Simulation summary

Q: What does r²SCAN give for Li4Sr3SnGeN6 (Cm)?
A: The atomic volume is 13.7 Å3/atom.

Task: estimate the r²SCAN result for La3P2S (Immm).
Answer: atomic volume 27.1 Å3/atom

Q: What does rev-vdW-DF2 give for tetragonal ScRh2PtB (P4/mmm)?
A: The atomic volume is 14.1 Å3/atom.

Q: What does r²SCAN give for BaSr2Y4O9 (R3)?
A: The atomic volume is 16.5 Å3/atom.

Q: What does MS1 give for AlAs (Pa-3)?
A: The atomic volume is 21.3 Å3/atom.
Experimentally, AlAs (F-43m) has a volume of 22.67 Å³/atom (diffraction).

Q: What does r²SCAN give for rhombohedral HfNbCN (R3m)?
A: The atomic volume is 11.5 Å3/atom.

Q: What does HSE03 give for Ti2MoWGe4Si4 (C222)?
A: The atomic volume is 14.5 Å3/atom.

Q: What does PBEsol give for trigonal TlHgInCl6 (P312)?
A: The atomic volume is 29.9 Å3/atom.